Simulation summary

Calculations on Ba2PbSe4 (I4/mmm) with DFT (PBEsol) yield a cell volume per atom of 33.0 Å3/atom. With HSE06 hybrid DFT, we obtain for the gallium aluminum phosphide Ga2Al5P7 (No. 160) ([11-20] axis strained uniaxially by -2%) a cell volume per atom of 20.2 Å3/atom. Calculations on Sc3BN4 (Imm2) with DFT (PBEsol) yield a cell volume per atom of 12.1 Å3/atom. Calculations on intermetallic Rh4AuMg3 (No. 141) (pressure: 10 GPa) with r2SCAN meta-GGA yield a cell volume per atom of 14.1 Å3/atom. With DFT (PBEsol), we obtain for the scandium nickel chromium oxide ScNiCr2O6 (No. 146) ([11-20] axis strained uniaxially by -2.4%) a cell volume per atom of 9.7 Å3/atom. With HISS, we obtain for the zirconium iron silicide Zr2FeSi3 (No. 194) a cell volume per atom of 14.3 Å3/atom. With DFT-LDA, we obtain for AgSbS2 (silver antimony sulfide) (No. 166) a cell volume per atom of 20.0 Å3/atom. Experimentally, AgSbS2 (C2/c) has a volume of 23.17 Å³/atom (diffraction). Calculations on the lithium zinc aluminum selenide LiZn2AlSe4 (No. 82) with rSCAN yield a cell volume per atom of 22.7 Å3/atom.